Formula & Symmetry & Theory & Remark & Result & experiment \\
\hline
Li4SrSe2Cl2 & P4/mmm & PET-MAD-S 1.6 (machine-learned potential) & - & elastic constant C44 5.52 GPa; Poisson's ratio (Hill average) 0.327; longitudinal speed of sound in a polycrystal 3.901 km/s; transverse speed of sound in a polycrystal 1.979 km/s; elastic Debye temperature 228.9 K & - \\
InGaSSe & P-6m2 & PET-OMat-S+D3(BJ) (machine-learned potential) & - & elastic constant C44 8.53 GPa; Poisson's ratio (Hill average) 0.269 & - \\
Na2ZrMoO6 & R3 & PET-MAD-S 1.6+D3(BJ) (machine-learned potential) & - & elastic constant C44 50.90 GPa & - \\
BiMn2InO6 & R3 & CHGNet 0.3.0 (machine-learned potential) & - & elastic constant C44 33.43 GPa; Poisson's ratio (Hill average) 0.353; longitudinal speed of sound in a polycrystal 4.449 km/s; transverse speed of sound in a polycrystal 2.123 km/s; elastic Debye temperature 305.5 K & - \\
Fe6SnPb2Si3 & P3m1 & PET-OMat-S (machine-learned potential) & - & elastic constant C44 49.57 GPa & - \\
ordered SnS0.5Se1.5 & P3m1 & PET-MAD-S 1.6+D3(BJ) (machine-learned potential) & - & elastic constant C44 9.44 GPa & - \\
Cd3S2Se & P-3m1 & PET-OMat-S (machine-learned potential) & - & elastic constant C44 33.42 GPa; Poisson's ratio (Hill average) 0.291; longitudinal speed of sound in a polycrystal 4.240 km/s; transverse speed of sound in a polycrystal 2.301 km/s; elastic Debye temperature 273.7 K & - \\
Zr2MnCoSe2 & R3m & MACE-MPA-0 (machine-learned potential) & - & elastic constant C44 34.71 GPa & - \\
WCo3PtPd3 & P-4m2 & MACE-MPA-0 (machine-learned potential) & - & elastic constant C44 98.14 GPa; Poisson's ratio (Hill average) 0.320; longitudinal speed of sound in a polycrystal 4.882 km/s; transverse speed of sound in a polycrystal 2.511 km/s; elastic Debye temperature 349.6 K & - \\
δ-NbN & - & DFT-PBE & - & elastic constant C44 72.92 GPa; Poisson's ratio (Hill average) 0.323; longitudinal speed of sound in a polycrystal 7.651 km/s; transverse speed of sound in a polycrystal 3.910 km/s; elastic Debye temperature 585.8 K & C44 = 117 GPa (295 K, neutron scattering), Poisson's ratio = 0.26 (sound velocity), Debye temperature = 363 K (calorimetric, heat capacity); NbN (hexagonal epsilon-NbN, P63/mmc): longitudinal speed of sound = 8.77 km/s (ceramic, 300 K, ultrasonic interferometry), transverse speed of sound = 4.91 km/s (ceramic, 300 K, ultrasonic interferometry) \\
TiTaMo2 & P4/mmm & PET-OMAD-S (machine-learned potential) & - & elastic constant C44 21.24 GPa; Poisson's ratio (Hill average) 0.417; longitudinal speed of sound in a polycrystal 4.532 km/s; transverse speed of sound in a polycrystal 1.713 km/s; elastic Debye temperature 230.4 K & - \\
Zn2HgSeTe2 & P3m1 & WC & doubtful & elastic constant C44 13.97 GPa; Poisson's ratio (Hill average) 0.366; longitudinal speed of sound in a polycrystal 3.330 km/s; transverse speed of sound in a polycrystal 1.531 km/s; elastic Debye temperature 167.3 K & - \\